{"compound": "monoclinic ordered Al₀.₅Ga₁.₅O₃", "space_group": "Cm, No. 8", "method": "MACE-MPA-0 (machine-learned potential)", "volume [Å³ per atom]": 10.7}
{"compound": "tetragonal NaLaHfSnO₆", "space_group": "I-4, No. 82", "system": "under uniaxial strain of +1.6% in the [110] direction", "method": "PBEsol", "volume [Å³ per atom]": 13.1}
{"compound": "RhGe", "space_group": "P63/mmc", "method": "PET-OMat-S (machine-learned potential)", "volume [Å³ per atom]": 16.2, "lab value": "RhGe (Pnma): volume 15.01 Å³/atom (diffraction)"}
{"compound": "monoclinic HfTi₅N₆", "space_group": "P2/m, No. 10", "system": "under biaxial strain of -3.6% in the (001) plane", "method": "PBEsol", "volume [Å³ per atom]": 9.3}
{"compound": "rock-salt YAs", "space_group": "Fm-3m", "method": "rSCAN", "volume [Å³ per atom]": 24.6, "lab value": "volume 24.21 Å³/atom (diffraction)"}
{"compound": "α-Si₃N₄", "method": "PBE", "volume [Å³ per atom]": 10.7, "lab value": "volume 10.49 Å³/atom (diffraction)"}
{"compound": "Cs2O6IBr", "space_group": "Cm", "method": "SevenNet-0 (machine-learned potential)", "volume [Å³ per atom]": 21.8}
{"compound": "HfTi2Mo3N6", "space_group": "P3m1", "system": "-1.6% biaxial strain in the (0001) plane", "method": "r2SCAN", "volume [Å³ per atom]": 10.0}
{"compound": "ScGe2SbTe5", "space_group": "P3m1", "system": "-0.5% uniaxial strain along [11-20]", "method": "rev-vdW-DF2", "volume [Å³ per atom]": 29.1}
{"compound": "tetragonal Sb₂OSe₂", "space_group": "P4/nmm, No. 129", "system": "under uniaxial strain of -3% in the [100] direction", "method": "PBE+D4", "volume [Å³ per atom]": 22.0}
{"compound": "W3GeSi5", "space_group": "Imm2", "method": "MACE-MPA-0 (machine-learned potential)", "volume [Å³ per atom]": 13.8}
{"compound": "orthorhombic Sn₂SiGeO₈", "space_group": "Pmmm, No. 47", "system": "under biaxial strain of -1% in the (001) plane", "method": "PET-OMAD-S (machine-learned potential)", "volume [Å³ per atom]": 10.3}
{"compound": "orthorhombic SiS₂", "space_group": "Ibam, No. 72", "method": "PBE+D3(BJ)", "volume [Å³ per atom]": 23.8, "lab value": "volume 24.96 Å³/atom (diffraction)"}
{"compound": "monoclinic ordered PdGe₀.₂₅Si₀.₇₅", "space_group": "Pm, No. 6", "system": "under biaxial strain of -2% in the (010) plane", "method": "r2SCAN", "volume [Å³ per atom]": 14.9}
{"compound": "wurtzite BeTe", "space_group": "P6₃mc, No. 186", "method": "LDA", "volume [Å³ per atom]": 21.4}
{"compound": "orthorhombic Co₃NiSi₈", "space_group": "Cmmm, No. 65", "method": "GFN1-xTB (tight binding)", "volume [Å³ per atom]": 13.9}
{"compound": "Sr2GaSbO6", "space_group": "Fm-3m", "method": "r2SCAN", "volume [Å³ per atom]": 12.3}
{"compound": "hexagonal MnS", "space_group": "P6₃/mmc, No. 194", "system": "2 GPa", "method": "PBEsol", "volume [Å³ per atom]": 12.2, "lab value": "MnS (F-43m) at ambient pressure: volume 21.95 Å³/atom (diffraction)"}
{"compound": "cubic Au₂Pb", "space_group": "Fd-3m, No. 227", "system": "under biaxial strain of +1.2% in the (110) plane", "method": "LDA", "volume [Å³ per atom]": 20.8, "lab value": "unstrained Au2Pb (Fd-3m): volume 20.75 Å³/atom (diffraction)"}
{"compound": "orthorhombic ordered GeTe₀.₅Se₀.₅", "space_group": "Pmc2₁, No. 26", "method": "rev-vdW-DF2", "volume [Å³ per atom]": 26.1}
{"compound": "orthorhombic Cs₄PF", "space_group": "Pmn2₁, No. 31", "system": "under biaxial strain of +3% in the (001) plane", "method": "PBEsol", "volume [Å³ per atom]": 45.7}
{"compound": "tetragonal ThTc₂Si₂", "space_group": "I4/mmm, No. 139", "system": "under biaxial strain of +1.6% in the (001) plane", "method": "r2SCAN", "volume [Å³ per atom]": 18.0}
{"compound": "hexagonal CdAs", "space_group": "P6₃/mmc, No. 194", "method": "PBE", "volume [Å³ per atom]": 23.2}
{"compound": "trigonal WMoS₃Se", "space_group": "P3m1, No. 156", "method": "optB88-vdW", "volume [Å³ per atom]": 19.0}